Simulation summary

Calculations on MgLaCu2Ga2 [P-3m1, no. 164] with DFT-LDA (remark: doubtful: it includes the strain energy of another functional's geometry) yield an E_form of -0.37 eV/atom.
Calculations on the (0001) surface plane of Pd3AuSb8 [R-3, no. 148] (slab thickness = 7.5 Å) with optB88-vdW (remark: doubtful: it includes the strain energy of another functional's geometry) yield a surface energy per unit area of 1.00 J/m².
Calculations on the (100) surface plane of Fe7Si [I4/mmm, no. 139] (slab thickness = 3.9 Å) with DFT-LDA yield a magnetic moment per atom of 2.01 μB/atom.
With HSE06@PBE, we obtain for thiogallate-type cadmium aluminum selenide a calculated largest gap near EF of 2.966 eV and a calculated energy gap between occupied and unoccupied states of 2.966 eV. In the lab, it shows a band gap of 3.08 eV (13 K, optical energy gap).
With HISS+SOC, we obtain for CdZn4S3Te2 [Imm2, no. 44] a calculated band gap of 1.89 eV.
With DFT (r2SCAN), we obtain for a neutral Ru antisite on the Al site (site 4 of 6) in Ru3IrCu2Al6 [P4mm, no. 99] (48-atom supercell) an average outward relaxation of the first-neighbor shell around the defect of 0.079 angstrom and a displacement d_max of the most displaced host atom of 0.196 angstrom.
With DFT (PBEsol), we obtain for the (010) surface plane of MgOsO4 [Cmmm, no. 65] (slab thickness = 13.0 Å) a surface energy per unit area of 0.70 J/m².
With DFT (r2SCAN), we obtain for Hg substituting for Ag in rock-salt AgCl [Fm-3m] (1 in 16) an a of 5.573 angstrom, an average distance from the impurity site to the 6 nearest atoms of 2.942 angstrom and a volume change per atom of 1.544 %.
With SOGGA, we obtain for the (11-20) surface of SrIn2P2 [R-3m] (8.2 Å film) a calculated band gap of 0.44 eV.
With PET-OMat-S (machine-learned potential), we obtain for PtIn5 [I4/mcm, no. 140] a min. optical phonon freq. at Γ (imag. as negative) of 45.57 cm⁻¹.
Calculations on Sn incorporated on the Sb sublattice (site 3 of 3) in Ga7AsSb6 [Imm2, no. 44] (1/12 substitution) with DFT (PBEsol) yield a substitutional energy of 0.56 eV.
With vdW-DF-cx, we obtain for Cl incorporated on the S sublattice in LaSO [Cmce, no. 64] (Cl doping level: 12.5%) (remark: doubtful) a calculated largest gap near EF of 0.792 eV. In the lab, undoped LaSO (Cmce) shows a band gap of 2.56 eV (powder, diffuse reflectance).
With DFT (r2SCAN), we obtain for FeNbGe2 [P4/nmm, no. 129] an average volume per atom of 15.3 A^3/atom.
With SevenNet-0 (machine-learned potential), we obtain for HfZr3Cr2Mn6 [R3m, no. 160] a largest normal-mode wavenumber at the simulation cell's Brillouin-zone center of 272.6 cm⁻¹ and a mixing enthalpy with respect to R-3m Zr2CrMn3 and R-3m Hf2CrMn3 of -0.438 meV atom⁻¹.
Calculations on the (10-10) surface plane of GdLa2O3 [P-3m1, no. 164] (slab thickness = 12.2 Å) with DFT (PBEsol) yield a vacuum work function of 2.96 eV.
With DFT (r2SCAN), we obtain for Na2Li2NpO5 [Cm] a magnetic moment per atom of 0.10 μB/atom.